WC gives Lu6ZnSnC2 (space group P4/mmm, #123) (remark: doubtful: it includes the strain energy of another functional's geometry) a formation energy per atom of -0.54 eV per atom. DFT-PBE gives Fe3CoB4 (space group Pc, #7) (remark: doubtful: it includes the strain energy of another functional's geometry) a formation energy per atom of -0.34 eV per atom. DFT-PBE gives Al3Co (space group Pm-3m) a formation energy per atom of -0.22 eV per atom. Measurements on Al3Co (phase not stated) find a formation enthalpy of -36.4 kcal/mol, or -0.395 eV/atom (298 K). PET-OMAD-S+D3(BJ) (machine-learned potential) gives ordered RuGe0.25Si0.75 (space group R3, #146) a formation energy per atom of -0.68 eV per atom. DFT-PBE gives Zr3GeO8 (space group I-42m, #121) a formation energy per atom of -3.00 eV per atom. MACE-MPA-0 (machine-learned potential) gives KLi6BiO6 (space group R-3m, #166) a formation energy per atom of -1.81 eV per atom. DFT (r2SCAN) predicts that YScBN3 (space group Imm2, #44) has a formation energy per atom of -0.98 eV per atom. PET-OMat-S (machine-learned potential) gives In5NSb4 (space group R3m, #160) a formation energy per atom of 0.13 eV per atom. DFT (r2SCAN) predicts that Ag2CuSn (space group P3m1) has a formation energy per atom of 0.21 eV per atom. PET-OMat-S (machine-learned potential) predicts that MoIrSi (space group F-43m, #216) has a formation energy per atom of -0.27 eV per atom. DFT-PBE predicts that ordered Ga0.75Al0.25P0.5As0.5 (space group R3m, #160) has a formation energy per atom of -0.41 eV per atom. DFT (LDA) predicts that A15 Mo3Al has a formation energy per atom of -0.26 eV per atom. PET-OMat-S (machine-learned potential) gives Zr3TiZnAl3 (space group Pm) a formation energy per atom of -0.37 eV per atom. DFT-PBEsol gives ordered Mg0.25Cd0.25Zn0.5O (space group P3m1, #156) a formation energy per atom of -1.65 eV per atom. DFT-PBE gives Hf6BiSb (space group P-6m2, #187) a formation energy per atom of -0.10 eV per atom. MACE-MPA-0 (machine-learned potential) gives ZrWN2 (space group P-6m2, #187) a formation energy per atom of -0.77 eV per atom. DFT-PBEsol gives LiPSe2 (space group Cc, #9) a formation energy per atom of -0.53 eV per atom. PBEsol+D3 predicts that ordered LiBr0.5Cl0.5 (space group Imma, #74) (remark: doubtful: it includes the strain energy of another functional's geometry) has a formation energy per atom of -1.88 eV per atom. MACE-MPA-0 (machine-learned potential) predicts that Y2Al3BN6 (space group P3m1) has a formation energy per atom of -0.97 eV per atom. SevenNet-l3i5 (machine-learned potential) predicts that CaGa2 (space group P63/mmc, #194) has a formation energy per atom of -0.51 eV per atom. As measured, it has a formation enthalpy of -116 kJ/mol (give or take 0.05, at 298 K, by liquid-gallium solution calorimetry). PBEsol+D3(BJ) predicts that LiAg2 (space group P-3m1, #164) (remark: doubtful: it includes the strain energy of another functional's geometry) has a formation energy per atom of -0.10 eV per atom. SevenNet-0 (machine-learned potential) gives tetragonal YOCl (space group P4/nmm, #129) a formation energy per atom of -3.11 eV per atom. Experimentally, YOCl (P4/nmm) has a formation enthalpy of -1005 kJ/mol (powder, 298 K, solution calorimetry in 4 N HCl). DFT-PBE predicts that LiB4Ge (space group Pmmm, #47) has a formation energy per atom of 0.23 eV per atom. PBE+D3(BJ) gives ordered In0.5Ga1.5O3 (space group R32, #155) (remark: doubtful: it includes the strain energy of another functional's geometry) a formation energy per atom of -1.77 eV per atom.